Calculated properties

Formula, Symmetry, System, measured, Theory, Remark, Result
CaMnO6W, P312, -, -, vdW-DF-C09, -, reciprocal of the direction-averaged inverse hole effective mass 1.883 m0; largest atomic spin magnetic moment 2.676 Bohr magnetons
Cl5HSi2, P21/c, +3.6% uniaxial strain along [001], -, LDA, -, reciprocal of the direction-averaged inverse hole effective mass 3.220 m0
YRh2GaSi, P4/nmm, -, -, r2SCAN, -, formation energy per atom -1.06 eV atom⁻¹
CuMnO2, P-1, -, -, PBEsol, -, calculated Eg 0.60 eV
AlGaIn2S4, P1, -, -, PBEsol, -, mean atomic volume 23.5 Å³/atom
CGaV2 MAX phase, -, -1% biaxial strain in the (0001) plane, -, WC, -, density of states within about 0.2 eV of the Fermi energy 0.571 states/eV per atom
V5Cr4, I4/mmm, -, -, r2SCAN, -, unit-cell parameter a 8.742 angstrom; lattice parameter c 2.892 angstrom; crystallographic density Dx 6.954 g/cm³; average nearest-neighbor distance 2.480 angstrom
Al2Co3NiPtTi3, Cm, -, -, MACE-MPA-0 (machine-learned potential), -, mean atomic volume 13.3 Å³/atom
Al2AsGa3NP3, C2221, +1.5% biaxial strain in the (001) plane, -, r2SCAN, -, calculated lowest direct bandgap 1.411 eV
AgF2H, P63/mmc, +1.6% biaxial strain in the (0001) plane, -, WC, -, reciprocal of the direction-averaged inverse hole effective mass 4.801 m0
BaVS3, Pm-3m, -, -, r2SCAN-L, -, density of states within about 0.2 eV of the Fermi energy 0.713 states/eV per atom; spin polarization P close to the Fermi level 79.84 %; largest atomic spin magnetic moment 1.048 Bohr magnetons
C6H10Cl4N4Ni, P-1, on the lattice of C6H10Cl4N4Pt, -, HSE06+D3(BJ), -, calculated Eg 3.74 eV
Ru2BiO6, P-31m, +3% biaxial strain in the (0001) plane, -, OFR2, "doubtful: the average over energy may be far from the value at the Fermi level itself, and can even change the other way", density of states within about 0.2 eV of the Fermi energy 0.748 states/eV per atom
HgPbSeTe, P3m1, -, -, PBEsol, -, formation energy per atom -0.15 eV atom⁻¹
CaLa2Zn6, P6/mmm, +1.5% uniaxial strain along [0001], -, LDA, -, density of states within about 0.2 eV of the Fermi energy 0.881 states/eV per atom
6R-S2Ta, -, -, S2Ta (Fmm2): volume = 35.06 Å³/atom (diffraction), rev-vdW-DF2, -, mean atomic volume 19.0 Å³/atom